WTa3O8 in Cmmm, +1% biaxial strain in the (001) plane by DFT (PBE) -> average DOS within approximately ±0.4 eV of the Fermi level 0.433 states/eV per atom, strain energy per atom 3.196 meV/atom, average in-plane normal stress (+ tensile, − compressive) 4.725 GPa
NaBTe2 in Amm2 by DFT (PBEsol) -> average DOS within approximately ±0.4 eV of the Fermi level 0.266 states/eV per atom
spinel cobalt orthosilicate, +2.4% isotropic strain within the (110) plane by AM05 -> average DOS within approximately ±0.4 eV of the Fermi level 0.589 states/eV per atom, electron spin polarization in an energy window around EF -97.34 %, largest on-site spin moment 2.591 μB [expt.: unstrained Co2SiO4 (olivine, Pnma): ordered moment = 3.37 μB (single crystal, for Co, 2.5 K, Co2 site (x,1/4,z), total moment, single-crystal neutron diffraction)]
KCo2In9 in P6/mmm, at 2 GPa by DFT (PBE) -> average DOS within approximately ±0.4 eV of the Fermi level 0.338 states/eV per atom
Ta4WTi2C7 in Cm, -0.8% isotropic strain within the (001) plane by r2SCAN meta-GGA (remark: doubtful: the average over energy may be far from the value at the Fermi level itself, and can even change the other way) -> average DOS within approximately ±0.4 eV of the Fermi level 0.297 states/eV per atom
WMo3STe7 in Pm, sheared by +2.25% between the [010] and [001] axes by rev-vdW-DF2 -> average DOS within approximately ±0.4 eV of the Fermi level 0.346 states/eV per atom, strain energy per atom 0.959 meV/atom, σ_shear 0.551 GPa
Ge2Si4C in Cm by DFT (PBEsol) -> average DOS within approximately ±0.4 eV of the Fermi level 0.072 states/eV per atom
Ru2CoSn in P4_2/mmc by r2SCAN meta-GGA -> average DOS within approximately ±0.4 eV of the Fermi level 0.627 states/eV per atom, electron spin polarization in an energy window around EF -28.20 %, largest on-site spin moment 2.426 μB
CoCuSb6 in Pmn2_1, under uniaxial strain of +1.5% in the [010] direction by r2SCAN+rVV10 -> average DOS within approximately ±0.4 eV of the Fermi level 0.474 states/eV per atom
LiFeAs (lithium iron arsenide) in P4/nmm, in the MnFeAs lattice by DFT (PBE) -> average DOS within approximately ±0.4 eV of the Fermi level 0.606 states/eV per atom, largest on-site spin moment 0.412 μB
Zr4GeSb7 in Pm by r2SCAN meta-GGA -> average DOS within approximately ±0.4 eV of the Fermi level 0.267 states/eV per atom
Hf3Zr5N8 in P-6m2, +0.75% uniaxial strain along [0001] by r2SCAN meta-GGA -> average DOS within approximately ±0.4 eV of the Fermi level 0.253 states/eV per atom, strain energy per atom 1.006 meV/atom, uniaxial tensile stress (negative in compression) 3.818 GPa
Ta3Mo2CrN6 in P3m1, +1% isotropic strain within the (0001) plane by DFT (PBEsol) -> average DOS within approximately ±0.4 eV of the Fermi level 0.448 states/eV per atom, strain energy per atom 4.102 meV/atom, average in-plane normal stress (+ tensile, − compressive) 7.057 GPa
InAuO in Pma2 by rev-vdW-DF2 -> average DOS within approximately ±0.4 eV of the Fermi level 0.167 states/eV per atom
GaAl2Br9 in P-3m1 by revPBE+D3(BJ) (remark: doubtful) -> average DOS within approximately ±0.4 eV of the Fermi level 0.354 states/eV per atom
MgMn2S4 in Fd-3m by DFT (PBEsol) -> average DOS within approximately ±0.4 eV of the Fermi level 0.628 states/eV per atom, electron spin polarization in an energy window around EF -81.41 %, largest on-site spin moment 1.979 μB
Ta2Mo2Ge3Si5 in Amm2 by SCAN -> average DOS within approximately ±0.4 eV of the Fermi level 0.277 states/eV per atom
Ti2CrMoAl12 in P4/mmm by DFT (PBEsol) -> average DOS within approximately ±0.4 eV of the Fermi level 0.423 states/eV per atom, electron spin polarization in an energy window around EF 3.51 %, largest on-site spin moment 1.684 μB
HfMn6Sn6 in P6/mmm by DFT (PBE) -> average DOS within approximately ±0.4 eV of the Fermi level 0.524 states/eV per atom, electron spin polarization in an energy window around EF -2.76 %, largest on-site spin moment 2.201 μB [expt.: ordered moment = 2.18 μB (powder, for Mn, 2 K, neutron diffraction)]
TaGeSi in P4mm by DFT (PBEsol) -> average DOS within approximately ±0.4 eV of the Fermi level 0.281 states/eV per atom
SnTe2 (tin ditelluride) in Fd-3m by DFT (PBE) -> average DOS within approximately ±0.4 eV of the Fermi level 0.621 states/eV per atom
Ta2WGe3 in Cmcm by DFT-LDA -> average DOS within approximately ±0.4 eV of the Fermi level 0.663 states/eV per atom
CuInSnO4 in Pmc2_1 by DFT (PBE) (remark: doubtful) -> average DOS within approximately ±0.4 eV of the Fermi level 0.149 states/eV per atom
Mo2TaNbO8 in Cmm2 by DFT (PBEsol) -> average DOS within approximately ±0.4 eV of the Fermi level 0.404 states/eV per atom
Fe5B2Si in I4/mcm by DFT (PBE) -> average DOS within approximately ±0.4 eV of the Fermi level 0.839 states/eV per atom, electron spin polarization in an energy window around EF -39.95 %, largest on-site spin moment 2.133 μB
MgCo3Ni3Sn6 in Cmm2, +1.6% biaxial strain in the (001) plane, other dimensions held by DFT (PBEsol) -> average DOS within approximately ±0.4 eV of the Fermi level 0.623 states/eV per atom, electron spin polarization in an energy window around EF -8.09 %, largest on-site spin moment 0.507 μB, strain energy per atom 6.865 meV/atom, average in-plane normal stress (+ tensile, − compressive) 4.338 GPa
Ag2V3S6Te in P-62m, under uniaxial strain of -2.4% in the [1-100] direction by vdW-DF -> average DOS within approximately ±0.4 eV of the Fermi level 0.448 states/eV per atom
Co2Ni3Si10 in I4/mmm by DFT (PBEsol) -> average DOS within approximately ±0.4 eV of the Fermi level 0.206 states/eV per atom
NbMo3S8 in P-6m2 by DFT (PBE) (remark: doubtful) -> average DOS within approximately ±0.4 eV of the Fermi level 0.187 states/eV per atom
YMn3Nb3Ge6 in P6mm, +0.8% isotropic strain within the (0001) plane by optB86b-vdW -> average DOS within approximately ±0.4 eV of the Fermi level 0.510 states/eV per atom, electron spin polarization in an energy window around EF 8.66 %, largest on-site spin moment 2.064 μB
MgAs2O5 in Cmcm by PW91 (remark: doubtful) -> average DOS within approximately ±0.4 eV of the Fermi level 0.201 states/eV per atom
V4AlC3 MAX phase in P63/mmc by LAK -> average DOS within approximately ±0.4 eV of the Fermi level 0.403 states/eV per atom